Crystal, Space group, System, Theory, Remark, Result, observed
Pb4TeSe3, "Pm-3m, no. 221", -, PBE, -, E_form -0.50 eV per atom, -
Ti2MoIrSi4, Pm, "neutral Ir-on-Mo antisite, 32-atom cell", LDA, "doubtful: the average over energy may be far from the value at the Fermi level itself, and can even change the other way", density of states within about 0.4 eV of the Fermi energy 0.576 states/eV per atom, -
2H-MoTe2, "P6_3/mmc, no. 194", "two-dimensional crystal, 2L", rev-vdW-DF2, -, electron affinity 4.09 eV, "MoTe2 (P63/mmc): electron affinity = 4.14 eV (film, 5.6 nm, UPS valence edge combined with the Tauc gap)"
MgTaNbO6(100) surface, "P-42_1m, no. 113", film thickness 9.5 Å, SCAN, -, electron affinity 5.09 eV, -
TiWAl6, "P4/mmm, no. 123", "neutral W antisite on the Ti site (W_Ti), 32-atom host supercell", PBE, -, density of states within about 0.4 eV of the Fermi energy 0.358 states/eV per atom, -
BiVO4(100) surface, "P4/nbm, no. 125", film thickness 5.6 Å, PBEsol, -, surface energy 0.18 J m-2, -
Si6GeSn5, "P3m1, no. 156", "substitutional Sb impurity at the Sn site (Sb_Sn) (site 5 of 5), 1 out of 15", PBE, doubtful, substitutional energy 0.50 eV, -
SrCaSn(010) surface, "Pnma, no. 62", film thickness 10.3 Å, PBEsol, -, average nearest-neighbor distance 3.174 angstrom; film thickness (nucleus to nucleus) 8.181 angstrom; min. internuclear distance 3.049 angstrom, -
SnGe(10-10) surface, "P-3m1, no. 164", H-terminated 11.3 Å slab, PBE, -, γ (relative to bulk and molecular H2) 0.224 J m-2, -
MnCoPdNi, Pmm2, -, MACE-MPA-0 (machine-learned potential), -, E_form -0.01 eV per atom, -
rock-salt CdS(110) surface, "Fm-3m, no. 225", film thickness 9.5 Å, PET-OMAD-S (machine-learned potential), -, surface energy 0.74 J m-2, -
Ta2O5(010) surface, "Pmmn, no. 59", film thickness 6.5 Å, PBEsol, -, electron affinity 3.79 eV, Ta2O5 (phase not stated): electron affinity = 3.3 eV